Task: estimate the DFT-r2SCAN result for B2 ScIr in Pm3̄m, No. 221.
Answer: ΔHf -1.12 eV/atom
Experiment gives it a formation enthalpy of -179.4 kJ/mol (powder, direct synthesis calorimetry).

Task: estimate the AMSET without the carriers' screening of phonons (r²SCAN's bands fitted to HSE06's, with spin-orbit coupling) result for orthorhombic BiInTe in Pnma, No. 62 (temperature: 300, bands: hse06, carriers: holes, doping: 19).
Answer: AMSET hole drift mobility at T = 300 K 115 cm² V⁻¹ s⁻¹, hole mobility μh at 300 K along the second-highest-mobility axis (AMSET) 133 cm² V⁻¹ s⁻¹, relative contribution of polar optical phonons to hole scattering in the pure crystal at 300 K 86 %, inverse hole lifetime due to polar phonons in the impurity-free crystal at 300 K 29.8 per ps, AMSET carrier mobility at a p-type doping level of 10¹⁹ cm⁻³ and T = 300 K 76 cm² V⁻¹ s⁻¹ and AMSET-predicted p-type electrical conductivity at a carrier density of 10¹⁹ cm⁻³ and T = 300 K 121 S/cm